DFT results

ScYSe<sub>2</sub> (space group Cm, No. 8)
functional: MACE-MPA-0 (machine-learned potential)
cell volume per atom: 23 Å3/atom

TiSc (space group P-6m2, No. 187), (3,3) superlattice
functional: DFT-PBEsol
cell volume per atom: 20 Å3/atom

BaScSiF (space group P4/nmm), -1.5% biaxial strain in the (100) plane
functional: DFT-PBEsol
theoretical band gap: 0.4 eV

LuH<sub>2</sub>Br (space group R-3m, No. 166)
functional: HSE06+D3(BJ)
theoretical band gap: 2.3 eV

VTl<sub>3</sub>O<sub>4</sub> (space group Imm2, No. 44), ε_[100] = -1.5%, uniaxial
functional: DFT-PBEsol
theoretical band gap: 2.3 eV

In<sub>3</sub>As<sub>2</sub>Sb (space group P31m, No. 157)
functional: PET-OMat-S (machine-learned potential)
compression modulus: 41 GPa

CS<sub>14</sub> (space group R-3m, No. 166), 1.5 GPa
functional: SevenNet-0+D3(BJ) (machine-learned potential)
cell volume per atom: 23 Å3/atom
measured: CS14 (R-3m) at ambient pressure: volume = 25.30 Å³/atom (diffraction)

Hf<sub>4</sub>CN<sub>3</sub> (space group P4/mmm, No. 123)
functional: MACE-MPA-0 (machine-learned potential)
lowest zone-center optical phonon frequency (negative if imaginary): 92.03 cm^-1

GeTa3C3Sn (space group Amm2)
functional: DFT-PBEsol
lowest zone-center optical phonon frequency (negative if imaginary): 67.89 cm^-1

TaPt2 (space group Cmcm), +0.75% uniaxial strain along [100]
functional: MACE-MPA-0 (machine-learned potential)
cell volume per atom: 16 Å3/atom
measured: unstrained TaPt2 (Cmcm): volume = 15.90 Å³/atom (diffraction)

Pd<sub>2</sub>VAl (space group P4/mmm, No. 123)
functional: DFT (r2SCAN)
in-plane ρ<sub>0</sub> × λ (⊥ c): 7.692 10⁻¹⁶ Ω m²
ρ × λ parallel to the c axis: 8.973 10⁻¹⁶ Ω m²

RhBaSi<sub>3</sub> (space group I4mm, No. 107)
functional: DFT-PBEsol
compression modulus: 102 GPa